Computed values

r²SCAN gives tetragonal Cu9Ga2Al (P4/mmm) a spectral reflectance R(λ) at 450 nm of 57 %, a spectral reflectance R(λ) at 550 nm of 56 %, a spectral reflectance R(λ) at 633 nm of 68 % and a spectral reflectance R(λ) at 650 nm of 72 %.
r2SCAN+rVV10 predicts that Cs2Sn2O3 (Pnma) has a volume of 26.2 Å3/atom. In experiments on Cs2Sn2O3 (Pnma), the volume is 26.63 Å³/atom (diffraction).
r2SCAN with spin–orbit coupling gives monoclinic NaHS3 (P21) a valence-band spin splitting of 9 meV and a spin splitting of the conduction band of 6 meV.
r²SCAN gives trigonal Y3ZnAl2 (P-3m1) a 4d orbital population per Y atom (occupied states) of 2.3, an Y 4d-band center vs. EF (occupied states) of -1.89 eV, a 3d orbital population per Zn atom (occupied states) of 9.9, a Zn 3d-band center vs. EF (occupied states) of -7.22 eV, a 3p orbital population per Al atom (occupied states) of 2.4 and an Al 3p-band center vs. EF (occupied states) of -1.96 eV.
r²SCAN predicts that monoclinic Sr8Sn2Ge (C2/m) has an orbital-resolved DOS at EF for Sr 4d (eV⁻¹ per Sr atom) of 0.33, an orbital-resolved DOS at EF for Sn 5s (eV⁻¹ per Sn atom) of 0.018, an orbital-resolved DOS at EF for Sn 5p (eV⁻¹ per Sn atom) of 0.17, an orbital-resolved DOS at EF for Ge 4s (eV⁻¹ per Ge atom) of 0.009 and an orbital-resolved DOS at EF for Ge 4p (eV⁻¹ per Ge atom) of 0.26.
r²SCAN predicts that trigonal TlCuTcF6 (P312) has a me* of 20.00 m_0.
r²SCAN gives Hf3Zr2In2 (C2/m) an In NQCC (absolute value) of 115 MHz and a maximum indium nuclear quadrupole resonance (NQR) frequency of 18.2 MHz.
r²SCAN gives monoclinic LiHoW2O8 (P2/c) a bulk elastic modulus of 94 GPa.